{"compound": "CuSe2", "space_group": "P6_3/mmc", "method": "SCAN+rVV10", "average DOS within approximately ±0.2 eV of the Fermi level [states/eV per atom]": 0.502}
{"compound": "Co2ScBSi", "space_group": "Fmm2", "method": "HISS", "average DOS within approximately ±0.4 eV of the Fermi level [states/eV per atom]": 0.228}
{"compound": "WMoTa2C3", "space_group": "R3m", "method": "PET-OMat-S (machine-learned potential)", "C44 [GPa]": 43.19, "Poisson's ratio from the Hill-averaged bulk and shear moduli": 0.365, "longitudinal wave velocity of the polycrystalline aggregate [km/s]": 5.393, "speed of sound (shear waves, polycrystal) [km/s]": 2.489, "elastic Debye temperature θD [K]": 365.7}
{"compound": "RhAu2Fe", "space_group": "I-4m2", "system": "at 4 GPa", "method": "r2SCAN", "cell parameter a [Å]": 3.968, "lattice parameter c [Å]": 7.642, "D_calc [g/cc]": 15.26, "average nearest-neighbor distance [Å]": 2.754, "average of the 12 shortest interatomic distances from the Au site [Å]": 2.771}
{"compound": "TaScO4", "space_group": "I4_1md", "method": "PBEsol", "wavenumber of the lowest-lying optical phonon at the Brillouin zone centre (negative if imaginary) [cm-1]": 91.53, "orientationally averaged electronic relative permittivity εr,∞": 5.270, "κl,avg (300 K) [W/(m·K)]": 9.006, "phonon thermal conductivity perpendicular to the c-axis at 300 K [W/(m·K)]": 8.417, "c-axis κ_lat at 300 K [W/(m·K)]": 10.18, "average κL at 300 K (isotopically pure) [W/(m·K)]": 9.008}
{"compound": "Pd4CuGaAs", "space_group": "P4/mmm", "method": "PBEsol", "computed electronic band gap [eV]": 0.0}
{"compound": "AgCuSb", "space_group": "P4/nmm", "method": "HSE06", "average DOS within approximately ±0.2 eV of the Fermi level [states/eV per atom]": 0.310, "G_VRH [GPa]": 26.70, "VRH Young's modulus [GPa]": 72.31, "C11 [GPa]": 107.5, "C12 [GPa]": 63.29, "C13 [GPa]": 66.74}
{"compound": "InTlSeI6", "space_group": "I-4", "method": "TM", "volume [Å3/atom]": 37}
{"compound": "Zn3AuCa2", "space_group": "Cm", "method": "PET-OMat-S (machine-learned potential)", "remark": "without LO-TO splitting", "highest-frequency Γ mode without LO–TO splitting [cm-1]": 187}
{"compound": "NaKS", "space_group": "P6_3/mmc", "method": "PBEsol", "bulk elastic modulus [GPa]": 22}
{"compound": "ordered WSe1.25Te0.75", "space_group": "P3m1", "system": "+3% axial strain in the [1-100] direction", "method": "rVV10", "wavenumber of the lowest-lying optical phonon at the Brillouin zone centre (negative if imaginary) [cm-1]": 13.23}
{"compound": "L12 FeNi3", "system": "biaxial ε∥ = -1.2%, (001) plane", "method": "MACE-MPA-0 (machine-learned potential)", "volume [Å3/atom]": 11, "expt.": "unstrained FeNi3 (Pm-3m): volume = 11.14 Å³/atom (diffraction)"}
{"compound": "TaNb2Au3", "space_group": "P4/mmm", "system": "on the lattice of TaNb2Rh3", "method": "HISS", "computed electronic band gap [eV]": 0.0}
{"compound": "ordered In0.25Al0.75As0.25Sb0.75", "space_group": "R3m", "method": "r2SCAN", "direction-averaged hole mass mh (harmonic mean) [m0]": 0.189}
{"compound": "Sc2S", "space_group": "P4/nmm", "method": "PET-OMat-S (machine-learned potential)", "wavenumber of the lowest-lying optical phonon at the Brillouin zone centre (negative if imaginary) [cm-1]": 91.02}
{"compound": "Au2Pd3Zr", "space_group": "Cmmm", "system": "biaxial ε∥ = -1%, (001) plane", "method": "HSE06", "average DOS within approximately ±0.2 eV of the Fermi level [states/eV per atom]": 0.283, "E_strained − E_unstrained [meV per atom]": 2.259, "direction-averaged in-plane stress σip (positive for tension) [GPa]": -2.247}
{"compound": "ordered MgSiP0.5Sb0.5As", "space_group": "C2", "method": "PBEsol", "longitudinal wave velocity of the polycrystalline aggregate [km/s]": 5.165, "speed of sound (shear waves, polycrystal) [km/s]": 2.675, "elastic Debye temperature θD [K]": 308.9}
{"compound": "Sn3H12GaN", "space_group": "R3m", "method": "rVV10", "remark": "doubtful: two programs disagree under rVV10", "wavenumber of the lowest-lying optical phonon at the Brillouin zone centre (negative if imaginary) [cm-1]": -62.18}
{"compound": "Rh6Y2BC", "space_group": "Fm-3m", "method": "MS1", "heat of formation [eV/atom]": -0.6}
{"compound": "RbKHgO2", "space_group": "I4mm", "method": "r2SCAN", "volume [Å3/atom]": 23}
{"compound": "BiIrTi", "space_group": "F-43m", "system": "at 2 GPa", "method": "SevenNet-0 (machine-learned potential)", "remark": "without LO-TO splitting", "highest-frequency Γ mode without LO–TO splitting [cm-1]": 170}
{"compound": "GaHfSc2C", "space_group": "P4/mmm", "method": "HSE06", "volume [Å3/atom]": 18}
{"compound": "Nb4W5", "space_group": "C2/m", "method": "PBEsol", "wavenumber of the lowest-lying optical phonon at the Brillouin zone centre (negative if imaginary) [cm-1]": 82.87}
{"compound": "AlRuW", "space_group": "I4mm", "method": "r2SCAN", "volume [Å3/atom]": 14}
{"compound": "RbAuS2", "space_group": "P4/mbm", "method": "PBEsol", "G_VRH [GPa]": 13.27, "VRH Young's modulus [GPa]": 34.11, "C11 [GPa]": 35.20, "C12 [GPa]": 14.40, "C13 [GPa]": 13.09}
{"compound": "BaZn2GaGe", "space_group": "I-4m2", "method": "PBEsol", "average DOS within approximately ±0.2 eV of the Fermi level [states/eV per atom]": 0.418, "G_VRH [GPa]": 28.79, "VRH Young's modulus [GPa]": 73.77, "C11 [GPa]": 84.61, "C12 [GPa]": 35.84, "C13 [GPa]": 44.92}
{"compound": "InNi2Zn", "space_group": "P4/mmm", "method": "HSEsol", "computed electronic band gap [eV]": 0.0}
{"compound": "ZnPtNiMg", "space_group": "F-43m", "system": "lattice fixed to that of MgIrPtZn", "method": "LDA", "remark": "doubtful", "mean magnitude of the group velocity on the Fermi surface [10⁵ m/s]": 5.490}
{"compound": "ordered MoSe1.75S0.25", "space_group": "Cm", "system": "lattice fixed to that of Zr4Se7S", "method": "rVV10", "net magnetic moment μ [μB per atom]": 0.0}
{"compound": "GeO2", "space_group": "Pna21", "system": "-0.5% uniaxial strain along [100]", "method": "r²SCAN+rVV10", "E_strained − E_unstrained [meV per atom]": 0.049, "uniaxial stress (+ tensile, − compressive) [GPa]": -0.210}
{"compound": "HgInAt4", "space_group": "I-4", "method": "LDA", "remark": "without LO-TO splitting", "highest-frequency Γ mode without LO–TO splitting [cm-1]": 118}
{"compound": "SnCa2O4", "space_group": "Pnma", "method": "RS-DDH", "computed min. direct gap [eV]": 5.311, "expt.": "SnCa2O4 (Pbam): band gap = 5.05 eV"}